Computed values

At the PBEsol level, CoPt8 [I4/mmm, no. 139] shows a spin polarisation near the Fermi level of -33.58 % and a largest spin moment on one atom of 2.117 μB.
At the PBEsol level, HfZrNiS4 [Cm, no. 8] (-1% biaxial strain in the (001) plane) shows a lowest optical phonon at the zone centre (negative if imaginary) of 99.73 cm⁻¹.
At the LDA level, SiPdGe [P-62m, no. 189] shows a density of states within about 0.2 eV of the Fermi level of 0.471 states/eV per atom.
At the HSE06 level, Re2CoZn [P4mm, no. 99] (on the lattice of Mn2CoZn) (remark: without LO-TO splitting) shows a top optical phonon of 203 cm-1.
At the HSEsol level, Ba2AlBiO6 [Fm-3m, no. 225] shows a calculated band gap of 1.69 eV.
At the PBEsol level, zincblende beryllium selenide (remark: without LO-TO splitting) shows a top optical phonon of 510 cm-1. Experimentally, BeSe (F-43m) has a highest zone-centre phonon of 501 cm⁻¹ (film, Raman scattering).
According to PET-MAD-S 1.6+D3(BJ) (machine-learned potential), ordered BeTe0.75Se0.25 [Amm2, no. 38] has a lowest optical phonon at the zone centre (negative if imaginary) of 22.98 cm⁻¹.
According to LDA, CsZnAs [P-6m2] (on the lattice of CsZnP) has a calculated band gap of 0.26 eV.
According to PBEsol, La2SbSe [R-3m, no. 166] has a bulk modulus of 66 GPa.
At the r2SCAN level, ordered Sr2BO3Br0.5Cl0.5 [P3m1, no. 156] shows a volume of 17.7 Å³/atom.
According to LDA, InSbSSe2 [P3m1, no. 156] has a bulk modulus of 41 GPa.
At the LAK level, dinickel boride (Ni2B) [I4/mcm, no. 140] (+2% biaxial strain in the (001) plane, other dimensions held) shows a density of states within about 0.2 eV of the Fermi level of 0.635 states/eV per atom.
At the r²SCAN+D3(BJ) level, Se2S [C2] (-0.5% biaxial strain in the (010) plane) (remark: doubtful: it relaxed to a cell whose proportions differ from the given one's by over 8%; without LO-TO splitting) shows a top optical phonon of 336 cm-1.
At the LDA level, In2PbGeTe2 [Cm, no. 8] (remark: doubtful: it includes the strain energy of another functional's geometry) shows an energy of mixing from InGeTe and InPbTe in the R-3m structure of -2.393 meV/atom.
According to PBEsol, MoVB4 [Immm, no. 71] (remark: without LO-TO splitting) has a top optical phonon of 889 cm-1.
According to PET-OMat-S (machine-learned potential), V4ZnAlC2 [P-6m2] (remark: without LO-TO splitting) has a top optical phonon of 684 cm-1.
At the PET-MAD-S 1.6 (machine-learned potential) level, Au2HgSiSSe3 [Cm] shows an energy of formation of -0.22 eV/atom.
According to HISS, Mg2Pd2Ga [Immm] has a calculated band gap of 0.00 eV.
At the PBEsol+DMFT level, CaRhCoP2 [I-4m2, no. 119] (+3% shear strain between [110] and [001]) shows a largest lasting moment of a d shell in the paramagnet of 0.459 μB, a largest instantaneous moment of a d shell of 1.428 μB and a mass enhancement of the quasiparticles of 1.598.
According to rVV10, beta-gold monoselenide (+1.5% uniaxial strain along [001]) has a volume of 24.3 Å³/atom. Measurements on unstrained AuSe (C2/m) find a volume of 23.02 Å³/atom (diffraction).
According to r2SCAN, RbAgH3 [I4/mmm, no. 139] (on the lattice of KAgH3) has a calculated smallest direct gap of 0.635 eV.
At the r2SCAN level, PbTl2Se2O8 [R-3m] shows a lattice constant a of 5.781 Å, a lattice constant c of 22.23 Å, a density of 6.985 g/cm³ and a mean distance to the nearest neighbour of 1.881 Å.
According to AM05, barium metasilicate (BaSiO3) [R-3m, no. 166] (-1.5% uniaxial strain along [1-100]) has a volume of 11.7 Å³/atom.
At the WC level, MoRh2 [Immm, no. 71] shows a density of states within about 0.2 eV of the Fermi level of 1.095 states/eV per atom and a mean Fermi velocity of 3.809 10⁵ m/s.
According to HSE06, Zr3C2 [P-3m1, no. 164] (-0.75% biaxial strain in the (11-20) plane) has a lowest optical phonon at the zone centre (negative if imaginary) of 122.7 cm⁻¹.
According to PBEsol+SOC, AuO2F6 [P-1] (at 4 GPa) has a net moment of 0.11 μB/atom.
At the HSE06 level, Al3P2As [Imm2, no. 44] (+0.5% biaxial strain in the (100) plane) shows a calculated smallest direct gap of 2.250 eV.
At the PBEsol level, ordered Ti0.5Zr0.5C [R-3m, no. 166] shows a resistivity times mean free path, ρλ (in the basal plane) of 29.86 10⁻¹⁶ Ω m² and a resistivity times mean free path, ρλ (along c) of 23.65 10⁻¹⁶ Ω m².
At the PBEsol level, RbAuS [P-6m2, no. 187] shows an energy of formation of -0.62 eV/atom.
According to r²SCAN+D3(BJ)-ATM, CaAgAsO4 [Cmcm] has a volume of 13.7 Å³/atom.
At the PBEsol level, PbCrF6 [R-3, no. 148] shows a mean distance to the nearest neighbour of 1.905 Å and a mean distance from the Cr site to its 6 nearest neighbours of 1.827 Å.
According to r2SCAN, In2Te [Cmcm, no. 63] (+2% biaxial strain in the (100) plane) has a density of states within about 0.2 eV of the Fermi level of 0.343 states/eV per atom, an energy relative to the unstrained cell of 4.044 meV/atom and a mean in-plane stress, positive in tension of 1.014 GPa.